First-principles data

1. cubic BaCu3Ru4O12 [Im-3, no. 204]: GGA-PBEsol electronic density of states near the Fermi level (within about 0.4 eV) 0.820 states/eV per atom, largest atomic spin magnetic moment 0.000 Bohr magnetons
2. pyrite-type PdSe2: rev-vdW-DF2 electronic density of states near the Fermi level (within about 0.4 eV) 0.565 states/eV per atom
3. tetragonal Cu4O3 [I41/amd, no. 141], -4.5% biaxial strain in the (001) plane: r²SCAN electronic density of states near the Fermi level (within about 0.4 eV) 0.227 states/eV per atom, degree of spin polarisation around EF -11.47 %, largest atomic spin magnetic moment 0.571 Bohr magnetons; vs expt.: Cu4O3 (I41/amd): ordered moment 0.46 μB (for Cu, on Cu²⁺, the only magnetic site, by neutron diffraction, on a natural single crystal)
4. Ba3Au2O6 [I4/mmm]: GGA-PBEsol electronic density of states near the Fermi level (within about 0.4 eV) 0.440 states/eV per atom
5. hexagonal TiMo2ReTe8 [P-6m2, no. 187]: r²SCAN electronic density of states near the Fermi level (within about 0.4 eV) 0.333 states/eV per atom
6. hexagonal TaWMoAs3 [P-6m2, no. 187], on the lattice of TaWMoP3: GGA-PBE electronic density of states near the Fermi level (within about 0.4 eV) 0.402 states/eV per atom
7. Fe3O4 [F-43m]: revPBE electronic density of states near the Fermi level (within about 0.4 eV) 0.603 states/eV per atom, degree of spin polarisation around EF -54.58 %, largest atomic spin magnetic moment 3.985 Bohr magnetons; vs expt.: Fe3O4 (Fd-3m): ordered moment 3.82 μB (for Fe, A site, polarized neutron diffraction)
8. orthorhombic NbMo3S8 [Pmm2, no. 25], +4.5% shear strain between [100] and [001]: PBE+D3(BJ) electronic density of states near the Fermi level (within about 0.4 eV) 0.243 states/eV per atom, total energy per atom referenced to zero strain 8.876 meV/atom, shearing stress (τ) 3.641 GPa
9. orthorhombic HfW2TiO8 [Cmm2, no. 35], +1.5% biaxial strain in the (001) plane, other dimensions held: revPBE electronic density of states near the Fermi level (within about 0.4 eV) 0.453 states/eV per atom, total energy per atom referenced to zero strain 8.033 meV/atom, mean in-plane stress σ∥ (positive = tensile) 7.103 GPa
10. HfZrNb2O8 [P422], on the lattice of HfZrTi2O8: GGA-PBE (remark: doubtful) electronic density of states near the Fermi level (within about 0.4 eV) 0.575 states/eV per atom
11. hexagonal TiNbAlC [P63mc, no. 186]: r²SCAN electronic density of states near the Fermi level (within about 0.4 eV) 0.336 states/eV per atom, total energy with respect to the P-3m1 configuration with 0% unlike-atom pairs -19.91 meV/atom
12. HfZr2WF12 [R-3m]: r2SCAN+SOC electronic density of states near the Fermi level (within about 0.4 eV) 0.491 states/eV per atom
13. monoclinic HfV3O8 [C2/m, no. 12]: GGA-PBE electronic density of states near the Fermi level (within about 0.4 eV) 0.533 states/eV per atom, degree of spin polarisation around EF 95.13 %, largest atomic spin magnetic moment 1.066 Bohr magnetons
14. trigonal AlBN2 [P3m1, no. 156]: DFT-LDA electronic density of states near the Fermi level (within about 0.4 eV) 0.236 states/eV per atom
15. hexagonal Nb5N6 [P63/mcm, no. 193], +2% biaxial strain in the (11-20) plane: r²SCAN (remark: doubtful) electronic density of states near the Fermi level (within about 0.4 eV) 0.289 states/eV per atom
16. orthorhombic Na4Mn4PAs3 [Pmm2, no. 25], no spin: DFT-LDA electronic density of states near the Fermi level (within about 0.4 eV) 0.979 states/eV per atom